DFT (r2SCAN) run on CaAg2Si2 [I4/mmm] finished: atomic volume = 19.0 A^3/atom
hybrid DFT (HSE06) run on CsYbBr3 [Pm-3m] (remark: doubtful: two programs disagree under PBEsol) finished: atomic volume = 36.9 A^3/atom
DFT (r2SCAN) run on Sr4PBiS [I4mm], at 1 GPa finished: atomic volume = 34.5 A^3/atom
MACE-MPA-0 (machine-learned potential) run on CoPtGeSi3 [R3m] finished: atomic volume = 15.2 A^3/atom
r²SCAN0 run on LiNbRhGa [F-43m] finished: atomic volume = 13.9 A^3/atom
DFT (PBEsol) run on Zr2Si [I4/mcm], +1.5% uniaxial strain along [001] finished: atomic volume = 19.0 A^3/atom [measured: unstrained Zr2Si (I4/mcm): volume = 19.39 Å³/atom (diffraction)]
DFT (r2SCAN) run on AgCu2SbS4 [I-42m] finished: atomic volume = 20.8 A^3/atom
DFT (PBEsol) run on Y2RePt3Si4 [P-4m2] finished: atomic volume = 16.8 A^3/atom
MACE-MPA-0 (machine-learned potential) run on BaBiS3 [P-1] finished: atomic volume = 30.1 A^3/atom
vdW-DF2 run on HfNi2Si2 [I4/mmm], uniaxial [100] strain of -0.75% finished: atomic volume = 14.4 A^3/atom
BEEF-vdW run on ScNbZr6 [P-6m2] finished: atomic volume = 22.8 A^3/atom
DFT (r2SCAN) run on ZnAl2SnN4 [Pm] finished: atomic volume = 11.9 A^3/atom
DFT (r2SCAN) run on Cr2Hf2C3 [R3m] finished: atomic volume = 11.4 A^3/atom
DFT (PBEsol) run on Mn2NiPdAl4 [Pmmm], +4.5% biaxial strain in the (001) plane finished: atomic volume = 13.5 A^3/atom
hybrid DFT (HSE06) run on In3AlGaP2As3 [Pm], -0.8% uniaxial strain along [001] finished: atomic volume = 25.0 A^3/atom
DFT (r2SCAN) run on LaTaO4 [I41/a], at a pressure of 10 GPa finished: atomic volume = 13.1 A^3/atom [measured: LaTaO4 (Cmc21) at ambient pressure: volume = 13.63 Å³/atom (diffraction)]
PET-OMat-S (machine-learned potential) run on Nb4ReMo [Cmmm], at 6 GPa finished: atomic volume = 16.8 A^3/atom
DFT (PBEsol) run on Ca2GeO4 [Ama2] finished: atomic volume = 13.2 A^3/atom [measured: Ca2GeO4 (Pnma): volume = 14.46 Å³/atom (295 K, diffraction)]
DFT (r2SCAN) run on Au3AsS4 [Pmn21] finished: atomic volume = 25.5 A^3/atom
DFT (PBEsol) run on Y3LuS4Te2 [P1], Cm-type ordering finished: atomic volume = 28.7 A^3/atom
HSE06+D3 run on C8H26Al2N4 [P-1], at 4.5 GPa finished: atomic volume = 6.7 A^3/atom
SevenNet-0 (machine-learned potential) run on ZrCoGe2 [P4/nmm] finished: atomic volume = 16.0 A^3/atom
MACE-MPA-0 (machine-learned potential) run on PbSe2 [Pbcn] finished: atomic volume = 31.4 A^3/atom
DFT (PBEsol) run on CaAgTeF [P4/nmm], uniaxial [001] strain of +1% finished: atomic volume = 20.1 A^3/atom